Computed values

Calculations on SnPtF8 in C2, No. 5 with r2SCAN+rVV10 yield a total magnetic moment per atom of 0.00 Bohr magnetons per atom.
Calculations on C2S4F2 in P-1 with PBE+D3 yield a formation energy per atom of -0.16 eV atom⁻¹.
With r2SCAN+U, we obtain for MnRbF5 in C2/c, No. 15 a V/N of 15.4 Å^3/atom.
With DFT (r2SCAN), we obtain for TiMn2O6 in P42/mnm, No. 136 a total magnetic moment per atom of 0.00 Bohr magnetons per atom.
Calculations on PbBa2TeO6 in R-3, No. 148 with r2SCAN+rVV10 yield a total magnetic moment per atom of 0.00 Bohr magnetons per atom.
Calculations on Ni2Li11N5 in P1, No. 1 with DFT (r2SCAN) yield a formation energy per atom of -0.42 eV atom⁻¹.
With DFT (r2SCAN), we obtain for Li7SiF3 in P4/mmm, No. 123 a crystallographic density D_x of 1.72 g cm⁻³, an E_hull (compound itself excluded from the hull) of 197 meV atom⁻¹, an atomization energy per atom of 3.31 eV atom⁻¹ and a Fermi-level density of states of 0.16 per eV per atom.
Calculations on As2O3 in C2, No. 5 with r2SCAN+D4 yield a formation energy per atom of -1.27 eV atom⁻¹. When As2O3 (phase not stated) is measured, the formation enthalpy is -657 kJ/mol (298 K).
Calculations on CaIrO4 in P2/c (transition: Néel) with r2SCAN fit to orders, Monte Carlo yield a Néel temperature from energy mapping of 370 K.
Calculations on GeS2 in Pm, No. 6 with DFT-PBE yield a V/N of 26.6 Å^3/atom. In the lab, GeS2 (I-42d) shows a volume of 22.88 Å³/atom (diffraction).
With r2SCAN+U, we obtain for MnRbF6 in Fm-3m, No. 225 a formation energy per atom of -2.35 eV atom⁻¹.
With DFT-PBE, we obtain for Ru2PrSi2 in I4/mmm, No. 139 a V/N of 17.7 Å^3/atom.
With DFT (r2SCAN), we obtain for Ni2Y2CaSi4 in Cmcm, No. 63 a total magnetic moment per atom of 0.00 Bohr magnetons per atom.
With DFT (r2SCAN), we obtain for SnLaK in Pnma, No. 62 an E_hull (compound itself excluded from the hull) of 92 meV atom⁻¹.
With r2SCAN+rVV10, we obtain for Sr2CsSb in Fm-3m, No. 225 a crystallographic density D_x of 4.92 g cm⁻³, an E_hull (compound itself excluded from the hull) of 481 meV atom⁻¹, an atomization energy per atom of 2.20 eV atom⁻¹ and a Fermi-level density of states of 0.86 per eV per atom.
With r2SCAN+rVV10, we obtain for InSc3O6 in R3, No. 146 a crystallographic density D_x of 4.84 g cm⁻³ and an atomization energy per atom of 6.61 eV atom⁻¹.